Calculations on Mn₃CuBr₈ (space group C2/m) with r2SCAN+U+rVV10, at 300 K with vibrations yield a V(300 K) from r2SCAN+U including phonons of 26.82 A^3/atom. With Boltzmann equation in r2SCAN+U, we obtain for columbite-type nickel niobate an off-diagonal share of the phonon thermal conductivity at 300 K in an r2SCAN+U BTE calculation of 9.00 % and an average phonon linewidth-to-frequency ratio at 300 K from the Boltzmann transport equation with r2SCAN+U of 1.80 %. With r2SCAN, we obtain for Ga₃Fe₂Mn (space group Cmmm) a largest atomic magnetic moment of 3.28 Bohr magnetons, a saturation magnetisation μ_0M_s of 0.00 T, an absolute DOS spin polarization at EF of 0.00 % and an energy by which FM order is favored over the best competing order of -103 meV per magnetic atom. With HSE06, we obtain for FeTlF₆ (space group R3̄) a largest atomic magnetic moment of 4.13 Bohr magnetons, a saturation magnetisation μ_0M_s of 0.00 T and an energy by which FM order is favored over the best competing order of -10 meV per magnetic atom. With r2SCAN, we obtain for ZnSnNb2O8 (space group C2/c) a G of 71 GPa and a Young's modulus (Y) of 187 GPa. With PBE0, we obtain for sodium indium tungstate (NaInW₂O₈) (space group P2/c) an average volume per atom of 12.4 A^3/atom. Experiment gives NaInW2O8 (P2/c) a volume of 12.27 Å³/atom (diffraction). Calculations on Ga2GeTe (space group I-42d) with r2SCAN with spin-orbit coupling yield a r²SCAN bandgap Eg with SOC of 0.62 eV. With r2SCAN+rVV10, we obtain for CdMg₃Se₄ (space group Pmn2₁) a calculated density of 3.91 g cm⁻³, a formation energy ΔEcp relative to the most competing phases of 15 meV per atom and a cohesive energy (E_coh) of 3.47 eV/atom. With r2SCAN+U, we obtain for Ti₂Fe₄O₉ (space group Cc) a min. optical phonon freq. of 91 cm⁻¹. With r2SCAN with the gap of HSE06, with independent particles, we obtain for ZrLa₂O₅ (space group Pnma) a max. principal RI (λ = 532 nm) of 2.06. Calculations on GaPd₂Ca (space group P6₃/mmc) with phonons alone in r2SCAN, at 300 K yield an electron MFP at 300 K (r²SCAN, incl. SOC correction if any) of 10.2 nm and a phonon-limited electrical resistivity at 300 K (r2SCAN, including any spin-orbit correction) of 11.48 micro-ohm cm. Calculations on matlockite-type bismuth oxybromide with HSE06+D3 yield an average volume per atom of 20.0 A^3/atom. Experimentally, it has a volume of 20.64 Å³/atom (diffraction). Calculations on spinel zinc gallate (space group Fd3̄m) (gap: HSE06, wavelength: 589, thickness: 500) with r2SCAN with independent particles and HSE06's gap yield a polarization-dependent absorption edge shift of 0.00 eV, an optical absorption coefficient α at 589 nm of 0.00 per μm, a theoretical maximum solar cell efficiency for a film 500 nm thick of 0.0 %, an IPA optical dielectric constant of 3.51 and an Abbe number Vd of 45.7. In the lab, it shows an electronic permittivity of 3.78 (single crystal, infrared ellipsometry). Calculations on TaGe2 (space group P6222) with r2SCAN+rVV10 yield a total magnetic moment per atom of 0.00 Bohr magnetons per atom. With r2SCAN with the coupling to phonons, we obtain for Hf₄Sc₃N₈ (space group C2/m) a γ (r2SCAN) of 4.96 mJ/(mol K²). With r2SCAN, we obtain for Li2PtH6 (space group Fm-3m) a total magnetic moment per atom of 0.00 Bohr magnetons per atom.